First-principles data

When La4Y2O9 in R3 (-0.5% biaxial strain in the (0001) plane) is calculated with PBE, the orientationally averaged effective hole mass (harmonic average) is 2.348 m_0. When TaHfSi<sub>2</sub> in P4/mmm is calculated with rSCAN, the theoretical energy band gap is 0.00 eV. We ran r²SCAN on Zr<sub>2</sub>PbBaO<sub>6</sub> in I-42m (remark: doubtful) and found that its conduction-band effective mass is 0.49 m_0. We ran PBEsol on Mn<sub>4</sub>N in Pm-3m (remark: doubtful) and found that its atomic volume is 10.0 Å3/atom. In experiments on Mn4N (Pm-3m), the volume is 11.57 Å³/atom (diffraction). We ran MACE-MPA-0+D3(BJ) (machine-learned potential) on ZrSn<sub>3</sub>Se<sub>8</sub> in P-3m1 and found that its Voigt–Reuss–Hill shear modulus is 17.86 GPa, its Young's modulus (Voigt–Reuss–Hill average) is 43.73 GPa, its elastic stiffness c11 is 95.90 GPa, its elastic stiffness c12 is 27.52 GPa, its elastic stiffness c13 is 5.09 GPa and its elastic stiffness c33 is 25.89 GPa. When an atomically thin sheet of TiGePTe<sub>2</sub> (biaxial in-plane strain ε = +1%) is calculated with PBEsol, the softest optical mode frequency at q = 0 (negative if unstable) is 48.45 cm-1. We ran GLLB-SC on ordered Ti<sub>0.5</sub>Zr<sub>0.5</sub>S<sub>2</sub> in P3m1 and found that its orientationally averaged effective hole mass (harmonic average) is 0.677 m_0. We ran PBE on damiaoite (In<sub>2</sub>Pt) and found that its compression modulus is 91 GPa. When delafossite CrCuO<sub>2</sub> is calculated with WC (remark: not the ground state), the theoretical energy band gap is 0.95 eV. Experimentally, it has a band gap of 3.2 eV. We ran PBE on SiO<sub>2</sub> in C2 ((001) in-plane biaxial strain of -0.75%) and found that its strain energy is 0.845 meV per atom and its average in-plane normal stress (+ tensile, − compressive) is -0.858 GPa. When SnGeSe2 in Pmn21 (+1.6% biaxial strain in the (010) plane, other dimensions held) is calculated with WC, the theoretical energy band gap is 0.53 eV. When rhombohedral Al<sub>4</sub>C<sub>3</sub> ((11-20) in-plane biaxial strain of +1.2%) is calculated with SevenNet-l3i5 (machine-learned potential), the strain energy is 3.434 meV per atom and the average in-plane normal stress (+ tensile, − compressive) is 3.918 GPa.